Calculated properties

| Formula | Symmetry | System | experimental value | Theory | Remark | Result |
|---|---|---|---|---|---|---|
| C₇H₃F₂N | P2₁/m | - | - | HSEsol | - | calculated lowest direct band-gap energy E_dir 4.449 eV |
| Ti₃MoAl₂ | P-3m1 | uniaxial strain ∥ [0001]: +1.5%, transverse dimensions constant | - | hybrid DFT (HSE06) | doubtful: the average over energy may be far from the value at the Fermi level itself, and can even change the other way | DOS near EF (about ±0.2 eV) 0.212 states/eV per atom |
| NaCaIrH₆ | P4/nmm | ε_biax = +0.8% in the (001) plane | - | MS-B86bl | - | average electron effective mass 0.58 m₀ |
| tungsten diselenide (WSe₂) | R-3m | - | WSe2 (P63/mmc): volume = 20.15 Å³/atom (diffraction) | rev-vdW-DF2 | - | volume per atom 20.3 Å^3/atom |